Q: What does PET-OMat-S (machine-learned potential) give for CdZnS2 (space group P-4m2)?
A: The volume is 23.0 Å³/atom.

Task: estimate the HSEsol result for a 2D sheet of Sb2Te3 (diantimony tritelluride) (strained +1.5% along both in-plane axes).
Answer: calculated band gap 0.84 eV

Q: What does rSCAN give for CaPbF4 (space group P4/mmm) (remark: doubtful: it includes the strain energy of another functional's geometry)?
A: The formation energy is -3.37 eV/atom.

Task: estimate the GGA-PBEsol result for TiAl2N3 (space group Pmmn).
Answer: calculated band gap 0.00 eV

In experiments on ZrSiO4 (I41/amd), the volume is 10.86 Å³/atom (diffraction).
Q: What does GGA-PBEsol give for ZrSiO4 (space group P2)?
A: The volume is 15.7 Å³/atom.

Q: What does GGA-PBE give for SrPd5 (space group P6/mmm)?
A: The lowest optical phonon at the zone centre (negative if imaginary) is 59.33 cm⁻¹.

Q: What does GGA-PBEsol give for KFe2Sb2 (space group I4/mmm)?
A: The net magnetic moment is 0.81 μB/atom.

Task: estimate the HSEsol result for Sc2AlN3 (space group P-3m1) (on the lattice of Sc2GaN3).
Answer: calculated band gap 1.44 eV